{"compound": "SrZrO3", "space_group": "Pnma", "system": "(001) surface, 5.8 Å film", "method": "PBEsol", "calculated smallest direct gap [eV]": 3.410}
{"compound": "Li4AlTaO6(0 1 0)", "space_group": "Amm2", "system": "5.2 Å film", "method": "vdW-DF-C09", "calculated smallest direct gap [eV]": 3.220}
{"compound": "SrBiSbO6(11-20)", "space_group": "P312", "system": "8.2 Å film", "method": "HSE06@PBE", "calculated smallest direct gap [eV]": 2.595}
{"compound": "SnPtS2Se2", "space_group": "C2/m", "system": "sheet, 1 layer", "method": "PBE+D3(BJ)", "calculated smallest direct gap [eV]": 1.513}
{"compound": "GaAl3PAs3(0 1 0)", "space_group": "Cm", "system": "4.0 Å film", "method": "r²SCAN", "calculated smallest direct gap [eV]": 2.424}
{"compound": "LiBaGaP2", "space_group": "I-4m2", "method": "HSE06@PBE", "calculated smallest direct gap [eV]": 1.141}
{"compound": "Ge2SeS", "space_group": "Pmc21", "system": "2D sheet, 2 layers", "method": "HSE06@PBE", "calculated smallest direct gap [eV]": 1.828, "observed": "bulk Ge2SeS (alloy, Pnma): smallest direct gap = 1.38 eV (polarised absorption and photoreflectance)"}
{"compound": "chalcopyrite copper aluminum selenide(1 1 0)", "system": "5.9 Å film", "method": "PBEsol", "calculated smallest direct gap [eV]": 0.840, "observed": "bulk CuAlSe2 (I-42d): band gap = 2.65 eV"}